LiAl(CO3)2·10H2O (P-1) was studied in HSE06, where its theoretical smallest direct band-gap energy Eg,dir equals 7.00 eV. SiSe (Pnma) was studied in r2SCAN+rVV10, where its theoretical smallest direct band-gap energy Eg,dir equals 0.43 eV. Within r2SCAN+U, AlMn2O2F3 (Pca2_1) is found to have a theoretical smallest direct band-gap energy Eg,dir of 3.50 eV. Within LAK, RuSbO4 (I4_1md) is found to have a theoretical smallest direct band-gap energy Eg,dir of 1.03 eV. NiCu3O5 (C2/c) was studied in HSE06, where its theoretical smallest direct band-gap energy Eg,dir equals 0.98 eV and its crystal density equals 5.86 g/cm3. YPO4 (P2_1/c) was studied in r2SCAN, where its theoretical smallest direct band-gap energy Eg,dir equals 6.42 eV. Experimentally, YPO4 (I41/amd) has an optical gap of 8.55 eV (powder, 7 K, exciton peak in VUV luminescence excitation spectrum). Within HSE06, Be2AlF7 (R-3) is found to have a theoretical smallest direct band-gap energy Eg,dir of 10.61 eV. Within r2SCAN+rVV10, ZrY2GeSe6 (Pnnm) is found to have a theoretical smallest direct band-gap energy Eg,dir of 0.28 eV. Within HSE06, CrCa3O4 (Pmmm) is found to have a theoretical smallest direct band-gap energy Eg,dir of 2.21 eV. α-B2O3 was studied in r2SCAN+rVV10, where its theoretical smallest direct band-gap energy Eg,dir equals 7.64 eV. Within r2SCAN+rVV10, Mo3Sn2O8 (R3m) is found to have a theoretical smallest direct band-gap energy Eg,dir of 1.35 eV. Sb14B19N19Te14S7 (P3) was studied in HSE06, where its theoretical smallest direct band-gap energy Eg,dir equals 1.28 eV and its theoretical SOC-corrected band gap equals 0.94 eV. Within r2SCAN+U, ScNiCaO4 (C2/c) is found to have a theoretical smallest direct band-gap energy Eg,dir of 1.91 eV. AlMgON (P4/mmm) was studied in r2SCAN, where its theoretical smallest direct band-gap energy Eg,dir equals 5.28 eV. Within r2SCAN, Sr2TiSiO6 (P-1) is found to have a theoretical smallest direct band-gap energy Eg,dir of 2.51 eV. Hg4SiO4 (C2/c) was studied in r2SCAN+rVV10, where its theoretical smallest direct band-gap energy Eg,dir equals 1.61 eV. Within r2SCAN+U+rVV10, Rh2CuO6 (Pnnm) is found to have a theoretical smallest direct band-gap energy Eg,dir of 0.20 eV. CaBr2F8 (P4/mcc) was studied in HSE06, where its theoretical smallest direct band-gap energy Eg,dir equals 5.06 eV. Zn3O5C (P2_1) was studied in r2SCAN+rVV10, where its theoretical smallest direct band-gap energy Eg,dir equals 2.77 eV. AlFe4GeO8 (P2_13) was studied in HSE06, where its theoretical smallest direct band-gap energy Eg,dir equals 2.24 eV. CuMgMnGaO4 (I-4) was studied in r2SCAN+U, where its theoretical smallest direct band-gap energy Eg,dir equals 0.83 eV. Within HSE06, Si5O25P6 (R-3) is found to have a theoretical smallest direct band-gap energy Eg,dir of 7.85 eV. Hg4Po3Te (P3_121) was studied in r2SCAN+rVV10, where its theoretical smallest direct band-gap energy Eg,dir equals 0.56 eV. anti-bixbyite Be3P2 was studied in r2SCANh, where its theoretical smallest direct band-gap energy Eg,dir equals 1.64 eV, its crystal density equals 2.24 g/cm3 and its decomposition energy ΔEd (compound minus competing phases) equals 29 meV per atom. Measurements on Be3P2 (Ia-3) find a density of 2.25 g/cm³ (cubic, anti-Mn2O3 type, 298 K).